First-principles data

compound	symmetry	system	functional	remark	volume [Å^3/atom]	observed
ordered Ga₀.₅Al₀.₅N	Pmn2₁	-	DFT-r2SCAN	-	11.1	-
Li₉Ge₄ (lithium germanide)	P6₃/mmc	-	MACE-MPA-0 (machine-learned potential)	-	15.9	Li9Ge4 (Cmcm): volume 16.61 Å³/atom (diffraction)
GeSi₅	C2/m	(100) in-plane biaxial strain of +1.2%	PET-OMat-S (machine-learned potential)	-	21.2	-
ordered Mg₀.₅Zn₀.₅O	R3̄m	-	WC	-	9.5	-
A15 V₃Ge	-	-	DFT-PBEsol	-	13.0	volume 13.61 Å³/atom (diffraction)
Ga₂AlN₂Sb	P3m1	-	DFT-r2SCAN	-	16.4	-
ordered PbZr₀.₅Ti₀.₅O₃	Fm3̄m	at a pressure of 2.5 GPa	PET-OMat-S (machine-learned potential)	-	13.3	-
hcp Y	P6₃/mmc	-	r²SCAN+rVV10	-	33.1	volume 33.18 Å³/atom (diffraction)
SiGe	P1	-	SevenNet-0 (machine-learned potential)	doubtful	20.5	-
ordered In₀.₇₅Al₀.₂₅N	Pm	(001) in-plane biaxial strain of -1.5%	DFT-r2SCAN	-	13.9	-
ordered Hg₀.₅Zn₀.₅Se	P3m1	at a pressure of 1 GPa	PBE+SOC	-	26.5	-
Cu2O	Pn-3m	+1.2% biaxial strain in the (110) plane	MACE-MPA-0 (machine-learned potential)	-	13.2	unstrained Cu2O (Pn-3m): volume 12.96 Å³/atom (diffraction)
Sc-Ir-Co compound Sc₄Ir₇Co	C2/m	-	MACE-MPA-0 (machine-learned potential)	-	16.4	-
AlBiFe₂O₆ (aluminum bismuth iron oxide)	R3	-1.5% axial strain in the [0001] direction	DFT-PBEsol	-	10.7	-
ordered SrZr₀.₂₅Ti₀.₇₅O₃	Pmmm	at a pressure of 4 GPa	PET-MAD-S 1.6 (machine-learned potential)	-	12.2	-
TiSi (titanium silicide)	Cmmm	-	SevenNet-l3i5 (machine-learned potential)	-	14.7	-
Sn2BiTaO6	Pmm2	-	r²SCAN+rVV10	-	16.0	-
Rb₂CsScF₆ (rubidium cesium scandium fluoride)	I4/m	-	DFT-PBEsol	-	20.2	-
pyrite-type PtP2	Pa-3	-	DFT-PBE	-	15.8	volume 15.40 Å³/atom (diffraction)
half-Heusler HfNiSi	-	(001) in-plane biaxial strain of -1.5%	DFT-PBE	-	15.8	-
Be₂LaN₂Cl	P6̄m2	-	PET-MAD-S 1.6+D3(BJ) (machine-learned potential)	-	12.7	-
Ba-Zn compound BaZn	Pm3̄m	-	SevenNet-0 (machine-learned potential)	-	34.9	-
L12 TaCo3	Pm-3m	-	EAM (force field)	-	12.3	volume 12.36 Å³/atom (diffraction)
ordered Mg₀.₂₅Cd₀.₅Zn₀.₁₂₅Hg₀.₁₂₅Te	Imm2	(001) in-plane biaxial strain of +1%	CHGNet 0.3.0 (machine-learned potential)	-	35.0	-
PbCd3S4	R3m	-	MACE-MPA-0 (machine-learned potential)	-	28.4	-
CsTiBr₃ (cesium titanium bromide)	P6₃/mmc	(0001) in-plane biaxial strain of +3%	DFT-PBEsol	-	31.4	unstrained CsTiBr3 (P63/mmc): volume 32.27 Å³/atom (diffraction)
alpha-quartz SiO2	P3221	-	SCAN	-	12.6	volume 12.54 Å³/atom (diffraction)
Na6Cr2O8BrCl	P4mm	-	PET-OMat-S (machine-learned potential)	-	16.9	-
Zr-Cu-Pb compound ZrCuPb	P6₃/mmc	(0001) in-plane biaxial strain of +2.4%	DFT-PBE	-	20.3	-
ordered Ba₀.₅Ca₀.₅ZrO₃	Amm2	-	PET-OMAD-S (machine-learned potential)	-	14.3	-
LiHTa₂O₆	R3	at a pressure of 1.5 GPa	DFT-PBE	-	9.8	-
MoIrSi (molybdenum iridium silicide)	F4̄3m	-	DFT-r2SCAN	-	16.5	-